NaO2Br (C2/c) by v2-sregTM → calculated minimum direct band gap 1.786 eV
triclinic MnMg2N3 (P-1, #2), -1% uniaxial deformation along [001] by HSE06 (remark: doubtful: the step to a band edge, which was taken from another method's bands, may not hold here) → calculated minimum direct band gap 2.078 eV
tetragonal Ti2ZrHfO8 (P-42m, #111) by DSH → calculated minimum direct band gap 4.822 eV, median energy of optical transitions 9.148 eV
monoclinic Hg2PdK2Cl8 (C2/m, #12) by SCAN+rVV10 → calculated minimum direct band gap 2.151 eV
PbCd3S4 (Pm), +2.25% biaxial strain in the (001) plane, other dimensions held by HSE06 → calculated minimum direct band gap 2.541 eV, harmonic mean of the directional hole effective masses 0.817 m₀, energy difference ΔE with respect to the unstrained lattice 8.444 meV atom⁻¹, ⟨σ∥⟩ (tension positive) 2.338 GPa
monoclinic SnGa2Sc2O8 (C2/m, #12) by BLYP → calculated minimum direct band gap 3.343 eV
orthorhombic Cu2BaSe2, +2.4% (001) biaxial strain by evGW0@r2SCAN → calculated minimum direct band gap 1.253 eV; vs measured: unstrained Cu2BaSe2 (Pnma): band gap = 1.63 eV (diffuse reflectance)
orthorhombic chlorine (Cmce, #64) by TASK → calculated minimum direct band gap 3.510 eV